Calculated properties

Pt2Nd (Fd-3m) / BLYP / cell parameter a 7.953 angstrom; vs experiment: a = 7.694 Å (C15 Cu2Mg type)
C14 Fe2Ta / PBE0 / cell parameter a 4.941 angstrom / lattice parameter c 8.027 angstrom; vs experiment: a = 4.827, c = 7.838 Å (C14, 298 K)
Al2W3O12 (Pbcn) / AM05 / cell parameter a 12.762 angstrom / lattice parameter b 9.121 angstrom / lattice parameter c 9.215 angstrom
Cu2La (P6/mmm) / vdW-DF-cx / cell parameter a 4.289 angstrom / lattice parameter c 3.764 angstrom; vs experiment: a = 4.346, c = 3.807 Å (AlB2 type, X-ray powder diffraction)
hcp Sc (P63/mmc) / revPBE+D3 / cell parameter a 3.253 angstrom / lattice parameter c 5.047 angstrom; vs experiment: a = 3.31 Å (hexagonal)
lanthanum oxysulphate (C2/c) / PBE+D3 / cell parameter a 14.376 angstrom / lattice parameter b 4.288 angstrom / lattice parameter c 8.388 angstrom / ∠(a, c) 107.10 °; vs experiment: a = 14.349, b = 4.285, c = 8.386 Å (powder, neutron and X-ray diffraction, on the paper's own axes)
Co2Na7O6 (C2/c) / r²SCAN+D3 / cell parameter a 14.425 angstrom / lattice parameter b 5.669 angstrom / lattice parameter c 10.450 angstrom / ∠(a, c) 105.61 °
lithium perchlorate (Pnma) / optB86b-vdW / cell parameter a 8.695 angstrom / lattice parameter b 6.767 angstrom / lattice parameter c 4.827 angstrom; vs experiment: a = 8.645, b = 6.851, c = 4.825 Å (173 K, diffraction, on the paper's own axes)
szomolnokite (FeSO4·H2O) / optB86b-vdW / cell parameter a 6.973 angstrom / lattice parameter b 7.661 angstrom / lattice parameter c 7.575 angstrom / ∠(a, c) 116.25 °; vs experiment: a = 7.086, b = 7.55 Å (295 K, synchrotron powder X-ray diffraction, on the paper's own axes)
CuH (P63mc) / vdW-DF-cx / cell parameter a 2.829 angstrom / lattice parameter c 4.532 angstrom; vs experiment: a = 2.89, c = 4.61 Å (wurtzite, X-ray and neutron diffraction)
sulvanite Cu3NbS4 (P-43m) / PBE+D3 / cell parameter a 5.414 angstrom; vs experiment: a = 5.5 Å (X-ray diffraction)
Ba6Al4(B6O13)(B6O14)(BO3)2 (P-1) / AM05 / cell parameter a 7.052 angstrom / lattice parameter b 13.979 angstrom / lattice parameter c 14.734 angstrom / α 86.75 ° / ∠(a, c) 89.13 ° / interaxial angle gamma 84.00 °
In2Li2SiSe6 (Cc) / HSEsol / cell parameter a 12.596 angstrom / lattice parameter b 7.368 angstrom / lattice parameter c 12.545 angstrom / ∠(a, c) 109.85 °; vs experiment: a = 12.621, b = 7.379, c = 12.58 Å (single crystal, 296 K, single-crystal diffraction, on the paper's own axes)
V3BiPb3O12 (Cc) / optB86b-vdW / cell parameter a 10.778 angstrom / lattice parameter b 15.235 angstrom / lattice parameter c 9.329 angstrom / ∠(a, c) 125.29 °
cadmium(II) chloride (R-3m) / DFT (PBEsol) / cell parameter a 3.819 angstrom / lattice parameter c 18.755 angstrom; vs experiment: a = 3.854, c = 17.46 Å (hexagonal)
antifluorite disodium telluride / revPBE+D3 / cell parameter a 7.143 angstrom; vs experiment: a = 7.329 Å (antifluorite)
half-Heusler SnPdHf (F-43m) / r²SCANh / cell parameter a 6.312 angstrom; vs experiment: a = 6.299 Å (diffraction)
dilithium tetraborate (I4_1cd) / r2SCAN meta-GGA / cell parameter a 9.439 angstrom / lattice parameter c 10.489 angstrom; vs experiment: a = 9.477 Å
antifluorite Na2S (Fm-3m) / revTPSS / cell parameter a 6.563 angstrom; vs experiment: a = 6.539 Å (antifluorite)
ZnBa2Si2O7 (C2/c) / BLYP / cell parameter a 8.611 angstrom / lattice parameter b 10.960 angstrom / lattice parameter c 8.629 angstrom / ∠(a, c) 110.75 °
Ca4GdO(BO3)3 (Cm) / r²SCANh / cell parameter a 8.065 angstrom / lattice parameter b 15.976 angstrom / lattice parameter c 3.550 angstrom / ∠(a, c) 101.32 °; vs experiment: a = 8.105, b = 16.032, c = 3.56 Å (295 K, powder XRD, on the paper's own axes)
alpha-gallium trifluoride / vdW-DF3-opt2 / cell parameter a 4.910 angstrom / lattice parameter c 13.244 angstrom; vs experiment: a = 5, c = 12.97 Å (VF3 type)
Hf3Ge2 (P4/mbm) / DFT-LDA / cell parameter a 7.020 angstrom / lattice parameter c 3.613 angstrom; vs experiment: a = 7.06, c = 3.72 Å (U3Si2 type)
Er3Al5O12 (Ia-3d) / PBE0 / cell parameter a 11.931 angstrom; vs experiment: a = 11.971 Å (102 K, diffraction)